DFT results

CaCdGeP₂ [P6₃mc, #186], -1% uniaxial strain along [11-20]; DFT-PBEsol; lowest optical phonon frequency at Γ (imaginary shown as negative) 34.01 cm-1
InN₂Y [P4/mmm, #123]; DFT-PBEsol (remark: without LO-TO splitting); top zone-centre optical mode 463 cm-1
K₂O₄W [C2/m, #12]; DFT-PBEsol; volume per atom 18.2 Å^3/atom; vs measured: volume 18.36 Å³/atom (diffraction)
ordered Sn₀.₁Si₀.₄Ge₀.₅ [I4̄, #82]; optB86b-vdW (remark: doubtful); conduction-band effective mass 0.26 m0